First-principles data

When Fe2P-type Pd2Ge is calculated with rev-vdW-DF2, the formation energy per atom is -0.5 eV atom⁻¹.

When TiS3 (space group P21/m) is calculated with r2SCAN, the formation energy per atom is -1.1 eV atom⁻¹.

We ran PET-MAD (a learned potential that was trained on r2SCAN), at its own relaxed structure and not DFT's on tetragonal Pt2Si and found that its formation energy per atom is -0.8 eV atom⁻¹. Measurements on it find a formation enthalpy of -213.4 kJ/mol.

We ran LDA on MgO (space group Fm-3m) and found that its formation energy per atom is -3.1 eV atom⁻¹. In the lab, it shows a formation enthalpy of -601.6 kJ/mol, or -3.118 eV/atom (298 K, microcrystal).

When RuGa2 (space group Fddd) is calculated with MACE-MPA-0 (a learned potential that was trained on PBE), at its own relaxed structure and not DFT's, the formation energy per atom is -0.4 eV atom⁻¹. In experiments on it, the formation enthalpy is -123 kJ/mol, or -0.425 eV per atom (give or take 0.017, by direct synthesis calorimetry).

When alpha-GeTe (space group R3m) is calculated with r2SCAN+D4, the formation energy per atom is 0.0 eV atom⁻¹. Experiment gives it a formation enthalpy of -32.64 kJ/mol (298 K).

When KLuW2O8 (space group C2/c) is calculated with HSE06, the formation energy per atom is -2.6 eV atom⁻¹.

We ran PBE0 on Cd12Ge17B8O58 (space group P-4) and found that its formation energy per atom is -1.8 eV atom⁻¹.